With DFT (PBEsol), we obtain for SnP3 (space group R-3m) a lattice constant a of 7.389 Å, a cell parameter along the c axis of 10.23 Å, a mass per unit volume of 4.357 g/cc and an avg. NN distance rNN of 2.341 Å. In the lab, it shows a = 7.378, c = 10.512 Å (diffraction) and a density of 4.1 g/cm³ (273 K). Calculations on TaN (tantalum nitride) (space group P-62m, no. 189) (at 6 GPa) with DFT (PBEsol) yield an electrical resistivity at 300 K of 10.1 micro-ohm cm. In the lab, TaN (ε, P-62m) at ambient pressure shows a resistivity of 128 μΩ cm. With DFT (PBEsol), we obtain for stishovite (SiO2) (space group P42/mnm) (+1% uniaxial strain along [100]) a longitudinal sound velocity vl (polycrystalline) of 11.58 km/s, a transverse acoustic velocity vT in polycrystalline form of 7.064 km/s and a Debye characteristic temperature from elastic data of 1169 K. In the lab, unstrained SiO2 (stishovite, P42/mnm) shows a longitudinal speed of sound of 11.7 km/s (298 K, isotropic average from elastic moduli), a transverse speed of sound of 7.12 km/s (polycrystal, 298 K, ultrasonic interferometry) and a Debye temperature of 1217 K (298 K, from elastic constants, from room-temperature elastic moduli). Calculations on InP (indium phosphide) (-0.75% biaxial strain in the (001) plane) with DFT (PBEsol) (remark: without LO-TO splitting) yield a highest phonon wavenumber at q = 0 (without LO–TO splitting) of 300 1/cm. In the lab, InP (F-43m) shows a highest zone-centre phonon of 304 cm⁻¹ (at room temperature, by Raman scattering, on a single crystal). Calculations on antiperovskite CdCNi3 with PET-OMAD-S (machine-learned potential) yield a bulk modulus of 197 GPa. With DFT-LDA, we obtain for CuAu-ordered AlGaN2 (+2.4% biaxial strain in the (001) plane, other dimensions held) an electron effective mass of 0.25 m_e. With DFT (PBEsol), we obtain for zincblende zinc sulfide (space group F-43m, no. 216) (-3% biaxial strain in the (001) plane, other dimensions held) an avg. NN distance rNN of 2.271 Å, a minimum first-shell distance around Zn of 2.271 Å and a longest Zn bond length in the first coordination shell of 2.271 Å. Calculations on BP (boron phosphide) (space group P63/mmc, no. 194) with PET-MAD-S 1.6 (machine-learned potential) yield a formation energy per atom of 0.94 eV/atom. When BP (F-43m) is measured, the formation enthalpy is -115.5 kJ/mol (298 K, fluorine combustion calorimetry). With PET-MAD-S 1.6 (machine-learned potential), we obtain for rock-salt LaS (space group Fm-3m) a volume of 25.6 Å3/atom. As measured, it has a volume of 24.24 Å³/atom (diffraction). With DFT (PBEsol), we obtain for LiMg (space group P-6m2) a volume of 21.0 Å3/atom. With TASK, we obtain for cubic strontium chloride (+1% biaxial strain in the (110) plane, other dimensions held) a calculated minimum vertical band gap of 7.813 eV. Experimentally, unstrained SrCl2 (Fm-3m) has a band gap of 7.5 eV (Cl K and L2). Calculations on Ti2ZrC3 (space group I4/mmm) (on the lattice of Ti2VC3) with DFT (PBE) yield a calculated E_gap of 0.00 eV. With r2SCAN+rVV10, we obtain for Al2PAs (space group P-4m2, no. 115) a formation energy per atom of -0.66 eV/atom. Calculations on antifluorite magnesium silicide with DFT (PBEsol) yield a volume of 21.1 Å3/atom. As measured, Mg2Si (Fm-3m) has a volume of 21.22 Å³/atom (diffraction). Calculations on CdMg2 (space group Fm-3m, no. 225) (on the lattice of Mg2Sn) with DFT (PBEsol) yield a calculated E_gap of 0.00 eV. With PBE+U, we obtain for CoPtO2 delafossite (+1.5% biaxial strain in the (0001) plane) a DOS within ~0.2 eV of EF of 0.131 states/eV per atom, an elastic strain energy of 5.464 meV atom⁻¹ and a mean in-plane stress (negative in compression) of 5.902 GPa. With DFT-LDA, we obtain for In2PAs (space group I-42d) a volume of 26.0 Å3/atom. Calculations on B1 barium telluride (+1% biaxial strain in the (001) plane) with WC yield a reciprocal of the direction-averaged inverse hole effective mass of 0.351 m_e. With DFT (PBEsol), we obtain for VMoC (space group P3m1, no. 156) (on the lattice of TaVC) a phonon-limited basal-plane resistivity at room temperature of 14.64 micro-ohm cm, a c-axis electron-phonon resistivity at room temperature of 11.61 micro-ohm cm, an EPC constant λ of 0.300 and a conduction-electron mean free path at room temperature of 7.786 nm. Calculations on NiAs-type SnAu (+1.6% biaxial strain in the (11-20) plane, other dimensions held) with DFT (PBEsol) (remark: doubtful) yield an elastic strain energy of 6.979 meV atom⁻¹. With HSE06@PBE, we obtain for B2NP (space group P-4m2, no. 115) (-0.5% uniaxial strain along [001]) a calculated E_gap of 1.35 eV. With GW (G0W0@PBEsol), we obtain for löllingite (iron diarsenide) (-1.5% uniaxial strain along [100]) a calculated E_gap of 0.49 eV. Measurements on unstrained FeAs2 (marcasite, Pnnm) find a band gap of 0.2 eV (single crystal, electrical resistivity). Calculations on Ga2NP (space group P3m1, no. 156) with DFT (PBEsol) yield a calculated E_gap of 0.00 eV. With DFT (r2SCAN), we obtain for RuC2 (space group Pmmn, no. 59) a DOS within ~0.4 eV of EF of 0.481 states/eV per atom, a direction-averaged Drude plasma frequency of 4.704 eV and an orientation-averaged ρλ product of 10.58 10⁻¹⁶ Ω m².